Computed values

At the PBEsol, from the optical spectrum level, PdIn (Pm-3m, cubic) (wavelength: 633, thickness: 10) shows a plasma energy of the free electrons of 7.79 eV.

At the r²SCAN level, YAl7N8 (P3m1) shows a bulk modulus of 190 GPa.

At the HSE06+D3 level, LiGe2Br5 (Imm2, orthorhombic) shows a highest vibration at Γ, without the longitudinal shift, in HSE06 of 271 cm⁻¹, a scattering efficiency of the strongest Raman line between 150 and 450 cm⁻¹ in HSE06 of 2726.8 10⁻⁹ per cm and steradian, a share of the strongest Raman line between 150 and 450 cm⁻¹ in the spectrum's area, in HSE06 of 36 %, a scattering efficiency of all the Raman lines between 150 and 450 cm⁻¹, longitudinal ones aside, in HSE06 of 4464.2 10⁻⁹ per cm and steradian and a strongest Raman line between 150 and 450 cm⁻¹ in HSE06 of 161 cm⁻¹.

At the HSE level, CuHg2AlTe4 (I-4) shows a calculated band gap of 1.0 eV.

At the r²SCAN level, the (010) surface of vaterite-type thulium borate (C2/c, monoclinic) (remark: 4f levels left out) shows an ionization potential of 6.5 eV.

At the r2SCAN+D4 level, Th2PN2H (Cmcm, orthorhombic) shows a volume of 17 Å³ per atom.

At the HSE06 with spin-orbit coupling where it matters, over all directions level, ordered Ga0.5Al0.5SiAs (Pmn21, orthorhombic) shows a mean electron mass of 0.34 electron masses.

When Ga2O3 (Pna21) is measured, the smallest direct gap is 5.0 eV (ε (κ)). According to r²SCAN, kappa-Ga2O3 (Pna21) has a calculated least direct gap of 3.16 eV.

According to DD-r2SCANH with spin-orbit coupling, ordered MgSe0.5S0.5 (R-3m, rhombohedral) has a calculated band gap of 3.5 eV.

According to r²SCAN, the (115) surface of Zr4Si7 (P-4m2, tetragonal) has a surface energy of 1.6 J/m².

In experiments on LiInS2 (orthorhombic wurtzite-type (beta-NaFeO2 type), Pna21), the band gap is 3.57 eV (single crystal, 300 K, optical absorption edge). At the HSE level, lithium indium sulfide (Fd-3m, cubic) shows a calculated least direct gap of 2.83 eV.

According to r²SCAN, V3B2 (P4/mbm, tetragonal) has a shear modulus of 214 GPa and a Young's modulus of 509 GPa.